Task: estimate the DFT-PBE result for GaV$_{4}$S$_{8}$ (F$\bar{4}$3m).
Answer: formation energy -0.93 eV per atom

Q: What does r2SCAN0 give for Ba$_{2}$YCu$_{4}$O$_{8}$ (Cmmm)?
A: The volume is 13.4 Å³ per atom.
When Ba2YCu4O8 (Cmmm) is measured, the volume is 13.42 Å³/atom (11 K, diffraction).

Q: What does HSEsol give for CsDyCdSe$_{3}$ (Cmcm) (remark: 4f levels left out)?
A: The calculated least direct gap is 3.04 eV.
Measurements on it find a band gap of 2.51 eV (single crystal, (001) face).

Q: What does HSE06, corrected for spin-orbit coupling give for KPb$_{2}$Cl$_{5}$ (P2$_{1}$/c) (remark: it relaxed far from the starting structure)?
A: The calculated least direct gap is 4.11 eV.
Experiment gives it a band gap of 4.79 eV (monoclinic).